Computed values

orthorhombic BaI₂, ε = +2.25% along [100], all other strain components zero; PBE0; calculated VBM–CBM gap: 5.17 eV
cubic perovskite ZrBaO₃, uniaxial [110] strain of -1.6%; GGA-PBEsol; calculated VBM–CBM gap: 3.02 eV [measured: unstrained ZrBaO3 (cubic perovskite, Pm-3m): band gap 5.33 eV]
GaInSe₂, free-standing 2D crystal, biaxial strain ε∥ = +4.8%; GGA-PBEsol; ΔE vs. the undeformed cell: 31.88 meV atom⁻¹; avg. in-plane σ2D (tension > 0): 3.036 N/m
InAl₂N₃ in P-3m1, +2% equibiaxial strain in (0001); GGA-PBE (remark: doubtful); average electron effective mass: 0.34 m0
BaCsBr₃ in Pnma; MACE-MPA-0 (machine-learned potential); heat of formation: -2.21 eV atom⁻¹
OsTaLi₂O₆ in R3, +2.4% equibiaxial strain in (0001); GGA-PBE; electronic density of states near the Fermi level (within about 0.2 eV): 0.298 states/eV per atom; spin polarization near EF: 36.56 %; largest atomic spin magnetic moment: 1.740 Bohr magnetons; ΔE vs. the undeformed cell: 7.661 meV atom⁻¹; half-trace of the in-plane stress tensor (compression negative): 4.940 GPa
Cr₃Se₄, free-standing 2D crystal, uniaxial strain of +2% parallel to the shortest primitive vector, no Poisson relaxation; SevenNet-0 (machine-learned potential); ΔE vs. the undeformed cell: 1.837 meV atom⁻¹; uniaxial stress (tension positive): 1.765 N/m
VNb₄TaN₆ in P-6, uniaxial [1-100] strain of -1%; GGA-PBEsol; V/N: 10.8 A^3/atom
VHf₃O₈ in Pmmm; GGA-PBE (remark: doubtful: it includes the strain energy of another functional's geometry); heat of formation: -3.17 eV atom⁻¹
Au₃InO₂ in Pmma, uniaxial [001] strain of +0.75%; PET-OMat-S (machine-learned potential); ΔE vs. the undeformed cell: 0.090 meV atom⁻¹; uniaxial stress σ (positive in tension): 0.202 GPa
PbZrO3 in I4/mcm; GGA-PBEsol; calculated Eg^dir: 2.210 eV
NbTi₂N₃ in Pmmm, under +2.25% shear between [001] and [010]; r²SCAN; average nearest-neighbour interatomic distance: 2.137 Å; shortest bond length from N to its first coordination sphere: 2.098 Å; longest center-to-vertex distance in the N coordination polyhedron: 2.178 Å
delafossite TaCuN₂ in R-3m, ε = -3% along [1-100], all other strain components zero; GGA-PBE; calculated Eg^dir: 0.711 eV
PdIrMn₃Mo₃ in Pm; GGA-PBE; calculated VBM–CBM gap: 0.00 eV
Hg₂SeTe in Amm2; MS2; V/N: 26.7 A^3/atom
InAl3As3Sb in Ima2, on the lattice of GaAl3As3Sb; GGA-PBEsol; average electron effective mass: 0.15 m0
TiSnPb₂O₆ in P4mm; GGA-PBEsol; V/N: 13.0 A^3/atom
ZnCdSe₂ in R3m, +3% equibiaxial strain in (0001); SevenNet-l3i5 (machine-learned potential); lowest q = 0 optical phonon frequency ν_opt (minus sign if imaginary): 44.73 cm^-1
Cu2O in Pn-3m; SevenNet-l3i5 (machine-learned potential); V/N: 13.1 A^3/atom [measured: volume 12.97 Å³/atom (diffraction)]
L12 In₃Y; GGA-PBE; electronic density of states near the Fermi level (within about 0.2 eV): 0.458 states/eV per atom; Hill-averaged shear modulus GH: 24.37 GPa; Young's modulus (Voigt–Reuss–Hill average): 63.48 GPa; elastic stiffness c11: 84.18 GPa; elastic stiffness c12: 38.30 GPa; elastic stiffness c44: 25.37 GPa
Mg₆Cd₂S₅Se₃ in P3m1, under biaxial strain of +3% in the (0001) plane, other dimensions fixed; mBJ; mh* (harmonic average over directions): 0.631 m0
cubic perovskite AlYO₃, pressure: 5 GPa; r²SCAN; V/N: 9.8 A^3/atom [measured: AlYO3 (P63/mmc) at ambient pressure: volume 12.34 Å³/atom (diffraction)]
Sn₃HfSe₈ in Cmmm; MACE-MPA-0 (machine-learned potential); heat of formation: -0.40 eV atom⁻¹
BiRuSc₂O₆ in R3; GGA-PBE; unit-cell parameter a: 5.478 Å; c-axis lattice parameter: 14.76 Å; D_calc: 6.443 g/cm^3; average nearest-neighbour interatomic distance: 2.082 Å; shortest bond length from Sc to its first coordination sphere: 2.057 Å; longest center-to-vertex distance in the Sc coordination polyhedron: 2.266 Å
NbW₂TiO₈ in Cmm2; GGA-PBE; electronic density of states near the Fermi level (within about 0.4 eV): 0.379 states/eV per atom
CrCd₂O₄ in I4/mmm, pressure: 10 GPa; GGA-PBE; calculated VBM–CBM gap: 0.00 eV
MgScS2I in I-4m2, on the lattice of MgScSe2I; HSE; calculated VBM–CBM gap: 2.89 eV
SiO2 in P6522, +0.75% uniaxial strain along [0001]; non-SCC DFTB (tight binding); ΔE vs. the undeformed cell: 0.275 meV atom⁻¹; uniaxial stress σ (positive in tension): 0.693 GPa
MoWS₄ in P-6m2, uniaxial [11-20] strain of -1%; PET-OMAD-S+D3(BJ) (machine-learned potential); V/N: 16.3 A^3/atom
Na₆Cl₅I in Cmmm; PET-MAD-S 1.6 (machine-learned potential); V/N: 24.1 A^3/atom
ZrHf₂Se₃Te₃ in P3m1, +1% equibiaxial strain in (0001); r2SCAN+rVV10; electronic density of states near the Fermi level (within about 0.2 eV): 0.124 states/eV per atom
Mg2Sn3S4Se in Imm2; PET-OMat-S (machine-learned potential); lowest q = 0 optical phonon frequency ν_opt (minus sign if imaginary): -84.84 cm^-1